Calculated properties

ditin trioxide (P2_1/c, No. 14), (001) biaxial strain, ε = -2.25% / MS0 / theoretical smallest valence-to-conduction band gap at the same k-point: 1.653 eV
Sn2S2SeTe (P3m1, No. 156) / DFT (LDA) / formation energy: -0.32 eV per atom
HgTe (F-43m), -1.2% biaxial strain in the (001) plane / SOGGA (remark: without LO-TO splitting) / highest optical phonon frequency at Γ: 116 cm⁻¹ [lab value: HgTe (zinc blende, F-43m): highest zone-centre phonon 116 cm⁻¹ (film, 1.5 K, resonant Raman scattering)]
Cu4TiMg (F-43m, No. 216) / r2SCAN+SOC / N(E) within ~0.2 eV of E_F: 0.520 states/eV per atom
PbZnAg2S4 (I-4, No. 82), (001) biaxial strain, ε = -1.5% / DFT (r2SCAN) (remark: without LO-TO splitting) / highest optical phonon frequency at Γ: 299 cm⁻¹
Hg4SSeTe2 (R3m, No. 160), in the Cd4SSeTe2 lattice / AM05 / N(E) within ~0.2 eV of E_F: 0.060 states/eV per atom
AuPd2 (I4/mmm, No. 139) / EAM (force field) / V/N: 15.5 Å^3/atom
WC-type molybdenum mononitride, +1.5% [1-100]/[11-20] shear strain / DFT (r2SCAN) / ⟨d_NN⟩: 2.172 Å / shortest center-to-vertex distance in the N coordination polyhedron: 2.172 Å / maximum distance from N to its first-shell neighbors: 2.186 Å